Simulation summary

r2SCAN run on YLu5Ru4Ni2 (I4/mmm), at 3 GPa finished: electronic density of states near the Fermi level (within about 0.4 eV) = 0.470 states/eV per atom
rMS-RPBEl run on tin indium telluride Sn2In2Te5 (P-3m1), ordering with P-3m1 symmetry, 0% of pairs unlike finished: electronic density of states near the Fermi level (within about 0.4 eV) = 0.376 states/eV per atom
HSE06 run on AlB2-type YB2 (P6/mmm) finished: electronic density of states near the Fermi level (within about 0.4 eV) = 0.236 states/eV per atom
SOGGA run on Ni5AgCu4Al2 intermetallic (Cm) finished: electronic density of states near the Fermi level (within about 0.4 eV) = 0.526 states/eV per atom
r2SCAN run on InZrN2 (Imma) finished: electronic density of states near the Fermi level (within about 0.4 eV) = 0.278 states/eV per atom, total energy with respect to the P4/mmm-ordered phase = 12.47 meV/atom
MS-B86bl run on zinc vanadium oxide ZnV2O4 (I41/amd) finished: electronic density of states near the Fermi level (within about 0.4 eV) = 0.424 states/eV per atom, highest spin moment of any atom = 1.734 μ_B [experiment: ordered moment = 0.65 μB (for V, 1.8 K, neutron powder diffraction)]
mTASK run on Be5Fe intermetallic (F-43m), spins antiparallel between neighbouring (001) planes finished: electronic density of states near the Fermi level (within about 0.4 eV) = 0.339 states/eV per atom, highest spin moment of any atom = 2.514 μ_B
r2SCAN+rVV10 run on Nb2S2Se8Sn3 (P3m1) finished: electronic density of states near the Fermi level (within about 0.4 eV) = 0.299 states/eV per atom